Benchmark for hexagonal Sb2Te

Lattice constant a. In the lab it is 4.274 Å (trigonal). Calculations give 4.307 Å with PBE+D3(BJ), 4.308 Å with r2SCAN+D3(BJ), 4.29 Å with LDA and 4.312 Å with r2SCAN+rVV10.

Lattice constant c. In the lab it is 17.633 Å, 17.58 Å and 17.652 Å (trigonal). Calculations give 17.08 Å with LDA, 17.79 Å with r2SCAN+rVV10, 17.77 Å with r2SCAN+D3(BJ) and 17.21 Å with PBE+D3(BJ).